First-principles data

monoclinic Ca$_{2}$MgMoO$_{6}$ (P2$_{1}$/c, No. 14) by r²SCAN -> cell volume per atom 11.5 Å^3/atom
omeiite (OsAs2) (Pnnm), electrons by HSE06 + SOC -> (S²σ/τ)_max at room temperature subject to abs(S) ≥ 100 μV/K 9.3 ×10¹⁰ W/(m K² s)
monoclinic Cu$_{2}$InAlSe$_{2}$S$_{2}$ (C2, No. 5) by r²SCAN -> maximum phonon frequency 431 cm^-1, highest Γ-point LO phonon wavenumber 431 cm^-1, phonon band centre 189 cm^-1, T$_{D}$ derived from the average phonon frequency 363 K, width of the largest phonon bandgap 37 cm^-1, ZPE 35.2 meV/atom
cubic Tl$_{3}$TaSe$_{4}$ (thallium tantalum selenide) (I$\bar{4}$3m, No. 217), valence-band holes by HSE06 + SOC -> peak thermoelectric power factor per relaxation time at room temperature 30 ×10¹⁰ W/(m K² s), peak thermoelectric power factor per relaxation time at 600 K 51 ×10¹⁰ W/(m K² s), peak thermoelectric power factor per relaxation time at 900 K 65 ×10¹⁰ W/(m K² s)
orthorhombic AgGaTeSe (I2$_{1}$2$_{1}$2$_{1}$, No. 24) by r2SCAN and r2SCAN+rVV10 -> largest ω$_{LO}$ among the polar modes 248 cm^-1
cubic Mn$_{3}$Cr$_{4}$CmO$_{12}$ (Im$\bar{3}$, No. 204) by r2SCAN+U -> average Mn vibrational frequency ω$_{av}$ 261 cm^-1, average Cr vibrational frequency ω$_{av}$ 329 cm^-1, average lattice vibration frequency projected onto Cm 86 cm^-1, average O vibrational frequency ω$_{av}$ 461 cm^-1
15R-ZnS (R3m) by r²SCAN -> α$_{a}$ (300 K) 7.4 ppm/K, thermal expansion coefficient along the b axis at room temperature 7.4 ppm/K, coefficient of thermal expansion (CTE) in the c direction at room temperature 6.7 ppm/K [expt.: ZnS (P63mc): linear thermal expansion coefficient = 6.54 10⁻⁶/K (in the basal plane, 300 K, handbook value); ZnS (hexagonal, P63mc): linear thermal expansion coefficient = 4.6 10⁻⁶/K (along c)]
α-NaFeO2-type SrHfN$_{2}$ by r²SCAN -> average Sr vibrational frequency ω$_{av}$ 158 cm^-1, average Hf vibrational frequency ω$_{av}$ 134 cm^-1, average N vibrational frequency ω$_{av}$ 439 cm^-1
KAuCl4 (P21/c), positive charge carriers (holes) by HSE06 + SOC -> absolute Seebeck coefficient S(T = 300 K) at doping level N = 1e+18 cm⁻³ 666 uV/K, absolute Seebeck coefficient S(T = 300 K) at doping level N = 1e+19 cm⁻³ 467 uV/K, absolute Seebeck coefficient S(T = 300 K) at doping level N = 1e+20 cm⁻³ 271 uV/K, absolute Seebeck coefficient S(T = 300 K) at doping level N = 1e+21 cm⁻³ 82 uV/K
trigonal CaZn$_{2}$N$_{2}$ (P$\bar{3}$m1, No. 164) by r²SCAN -> energy above the hull (EAH) 0.0 meV/atom, cohesive energy 3.47 eV/atom, theoretical density 5.39 g/cc
monoclinic Cd$_{2}$As$_{3}$I (C2/c, No. 15), valence-band holes by r2SCAN + SOC (remark: The undoped crystal's own electrons and holes change the coefficient by 10 μV/K or more up to 10¹⁸ per cm³ at 900 K, and the second set's often at heavier doping and lower temperature too. Those values hang on the gap, and on giving electrons and holes the same relaxation time. r2SCAN usually makes a gap too narrow. HSE06 gives these bands a gap of 1.44 eV) -> absolute Seebeck coefficient S(T = 600 K) at doping level N = 1e+18 cm⁻³ 647 uV/K, absolute Seebeck coefficient S(T = 600 K) at doping level N = 1e+19 cm⁻³ 451 uV/K, absolute Seebeck coefficient S(T = 600 K) at doping level N = 1e+20 cm⁻³ 266 uV/K, absolute Seebeck coefficient S(T = 600 K) at doping level N = 1e+21 cm⁻³ 119 uV/K
La3InO6 (Cmc21), holes by r2SCAN + SOC -> peak thermoelectric power factor per relaxation time at room temperature 9.8 ×10¹⁰ W/(m K² s), peak thermoelectric power factor per relaxation time at 600 K 14 ×10¹⁰ W/(m K² s), peak thermoelectric power factor per relaxation time at 900 K 14 ×10¹⁰ W/(m K² s)
Mn2Si(P2O7)2 (C2/c) by r2SCAN+U -> Mn RMS displacement per axis at 298 K 0.090 Å, Si RMS displacement per axis at 298 K 0.070 Å, P RMS displacement per axis at 298 K 0.078 Å, O RMS displacement per axis at 298 K 0.105 Å
orthorhombic Rb$_{2}$PbO$_{3}$ (Cmc2$_{1}$, No. 36) by r²SCAN -> Rb RMS displacement per axis at 298 K 0.141 Å, Pb RMS displacement per axis at 298 K 0.099 Å, O RMS displacement per axis at 298 K 0.141 Å
orthorhombic Ba$_{2}$Y$_{3}$Si$_{2}$O$_{8}$F$_{5}$ (Pba2, No. 32), absolute temperature 600 K by r²SCAN -> 100 × F$_{cubic}$/F$_{harmonic}$ at classical thermal displacements 21, percent 4-phonon contribution to τ⁻¹ of heat-carrying phonons 18, Wigner coherence term as a percentage of total κ$_{L}$ 56
monoclinic NiCr$_{5}$S$_{8}$ (P2/m, No. 10), absolute temperature 300 K by r²SCAN -> ω at 50% κ$_{ph}$ accumulation 72 cm^-1, ω at 90% κ$_{ph}$ accumulation 172 cm^-1
AgBi2F12 (P-1) by r2SCAN+rVV10 and HSE06 -> ion-clamped dielectric constant 2.65, ionic contribution to the dielectric constant 3.42, index of refraction (n) 1.63, birefringence Δn 0.078, sub-bandgap reflectance 0.057, α$_{e}$ 18.1 Å³ per formula unit
SnHgCu2Te2Se2 (No. 5), 300 K by r2SCAN+rVV10 -> lattice thermal conductivity κ$_{L}$ 1.8 W m-1 K-1, lattice thermal conductivity κ$_{l}$ in the absence of isotopic disorder 1.8 W m-1 K-1, lattice thermal conductivity at a grain size of 100 nm 1.1 W m-1 K-1, phononic thermal diffusivity 1.2 mm²/s, isochoric heat capacity per unit volume 1.49 MJ/(m³ K), specific-heat-weighted anharmonic phonon linewidth in percent of frequency 3.4
monoclinic Nb$_{2}$PdS$_{6}$ (C2/m, No. 12) by r2SCAN+rVV10 -> formation enthalpy -0.97 eV/atom
tetragonal BeP$_{2}$ (beryllium diphosphide) (P4$_{1}$2$_{1}$2, No. 92) by r²SCAN -> ion-clamped dielectric constant 8.46, ionic contribution to the dielectric constant 0.30, index of refraction (n) 2.91, birefringence Δn 0.109, sub-bandgap reflectance 0.238, α$_{e}$ 8.38 Å³ per formula unit
SrZrGe2O7 (C2) by r²SCAN (remark: signs depend on the cell's orientation) -> clamped-ion electro-optic coefficient r$_{43}$ -0.36 pm/V, clamped-ion electro-optic coefficient r$_{32}$ -0.37 pm/V, clamped-ion electro-optic coefficient r$_{41}$ 0.36 pm/V, clamped-ion electro-optic coefficient r$_{52}$ 0.36 pm/V, clamped-ion electro-optic coefficient r$_{61}$ 0.17 pm/V, clamped-ion electro-optic coefficient r$_{63}$ 0.36 pm/V
monoclinic AsSe$_{2}$ (C2/m, No. 12), valence-band holes by r2SCAN + SOC (remark: The undoped crystal's own electrons and holes change the coefficient by 10 μV/K or more up to 10¹⁹ per cm³ at 900 K, and the second set's often at heavier doping and lower temperature too. Those values hang on the gap, and on giving electrons and holes the same relaxation time. r2SCAN usually makes a gap too narrow. HSE06 gives these bands a gap of 1.06 eV) -> absolute Seebeck coefficient S(T = 600 K) at doping level N = 1e+18 cm⁻³ 554 uV/K, absolute Seebeck coefficient S(T = 600 K) at doping level N = 1e+19 cm⁻³ 363 uV/K, absolute Seebeck coefficient S(T = 600 K) at doping level N = 1e+20 cm⁻³ 174 uV/K, absolute Seebeck coefficient S(T = 600 K) at doping level N = 1e+21 cm⁻³ 71 uV/K
rhombohedral alite (tricalcium silicate) by r²SCAN (remark: signs depend on the cell's orientation) -> r$_{33}$^ion 1.36 pm/V, r$_{13}$^ion -0.81 pm/V, r$_{51}$^ion -0.48 pm/V, r$_{22}$^ion -0.34 pm/V
monoclinic Mg$_{7}$Si$_{8}$O$_{22}$(O$_{2}$) (C2/m, No. 12), valence-band holes by r2SCAN + SOC (remark: The holes are so heavy that they may hop rather than move in bands, which the calculation assumes) -> absolute Seebeck coefficient S(T = 600 K) at doping level N = 1e+18 cm⁻³ 723 uV/K, absolute Seebeck coefficient S(T = 600 K) at doping level N = 1e+19 cm⁻³ 525 uV/K, absolute Seebeck coefficient S(T = 600 K) at doping level N = 1e+20 cm⁻³ 325 uV/K, absolute Seebeck coefficient S(T = 600 K) at doping level N = 1e+21 cm⁻³ 106 uV/K